InLiSe2 [P3m1] was studied in PBE+D3(BJ) (remark: doubtful: the gap is so narrow that the bands may be inverted), where its electron effective mass equals 0.10 mₑ.
In experiments on unstrained AlO4Ta (C2/m), the volume is 11.73 Å³/atom (diffraction). Within PBE, AlO4Ta [Cmmm] ((100) biaxial strain, ε = +2%) is found to have an average volume per atom of 11.0 Å^3/atom.
Within PBE, AlGaInSb3 [Imm2] is found to have a calculated minimum vertical band gap of 0.267 eV.
Al3Sb3Zr10 [P-62m] (+2.4% biaxial strain in (0001), no Poisson relaxation) was studied in AM05, where its calculated energy band gap equals 0.00 eV.
Zr3Nb3CN5 [Cm] was studied in PET-OMAD-S (machine-learned potential) (remark: without LO-TO splitting), where its ω_max(Γ) equals 695 1/cm.
Within PBEsol, Ba2BiNbO6 [P4/mmm] (at 10 GPa) is found to have an average volume per atom of 14.5 Å^3/atom.
Within r2SCAN, NbMo [Cmmm] is found to have an average volume per atom of 16.7 Å^3/atom.
Fe3Mn [Pmm2] ((010) biaxial strain, ε = -0.8%) was studied in PW91, where its calculated energy band gap equals 0.00 eV.
Measurements on O2Sn (rutile, P42/mnm) find a formation enthalpy of -2.006 eV/atom. O2Sn [I-4] was studied in PBE, where its E_f equals -1.30 eV per atom.
Within AM05, AlBNP [P-6m2] ((0001) biaxial strain, ε = -1%) (remark: doubtful: the gap is so narrow that the bands may be crossed or inverted) is found to have a calculated energy band gap of 0.09 eV.
Within PBEsol, AlLa2O6Sc [P4/mmm] is found to have an electron effective mass of 0.58 mₑ.
ordered Ba0.5Ca0.5TiO3 [Pmm2] was studied in TPSS, where its calculated minimum vertical band gap equals 2.518 eV.
In experiments on AlAs (F-43m), the volume is 22.67 Å³/atom (diffraction). AlAs was studied in PET-MAD-S 1.6 (machine-learned potential), where its average volume per atom equals 22.9 Å^3/atom.
Within HSE06@PBE, ordered W0.75Mo0.25O3 [P4/mmm] ((110) biaxial strain, ε = +2.4%) is found to have a calculated energy band gap of 1.74 eV.
Within r2SCAN, TlF [Fm-3m] is found to have a calculated minimum vertical band gap of 2.217 eV.
Within r2SCAN, Al2InN6Sc3 [C2] ([001] axis strained uniaxially by -1%) is found to have an a of 5.387 Å, a b-axis length of 9.307 Å, a unit-cell parameter c of 5.352 Å, a volumetric mass density of 5.080 g/cm^3, an average nearest-neighbor distance ⟨dNN⟩ of 2.120 Å and a minimum distance from Al to its nearest neighbors of 2.057 Å.
AlCu [Pmmn] (+2.4% biaxial strain in the (010) plane) was studied in PBE, where its longest Al bond length in the first coordination shell equals 2.945 Å and its lattice strain perpendicular to the (010) planes equals -2.584 %.
Within PBEsol, NaTl-type LiCd [Fd-3m] is found to have an average volume per atom of 18.1 Å^3/atom.
In the lab, MnSi (P213) shows an ordered moment of 0.4 μB (cubic B20, for Mn, helimagnetic ordered state). Within PBE, B20 MnSi [P213] is found to have a near-Fermi-level density of states (DOS, window half-width ≈ 0.2 eV) of 0.629 states/eV per atom, a spin polarization around the Fermi energy of -43.52 % and a max. atomic spin moment ms of 0.968 Bohr magnetons.
Fe6SiZn [P2/m] was studied in TPSS, where its calculated energy band gap equals 0.00 eV.
Within LDA+U, AgCrSSe [R3m] (+1.5% uniaxial strain along [0001], other dimensions held) is found to have a max. atomic spin moment ms of 3.233 Bohr magnetons.
LaIn3 [Pm-3m] was studied in r2SCAN, where its average volume per atom equals 27.1 Å^3/atom.
HfPtSi2 [Pmc21] ((010) biaxial strain, ε = -2.4%) was studied in LDA (remark: doubtful: it relaxed to a cell whose proportions differ from the given one's by over 8%), where its average volume per atom equals 15.3 Å^3/atom.
Within revTPSS, Si4Ti2VW [Pmmm] is found to have a calculated energy band gap of 0.00 eV.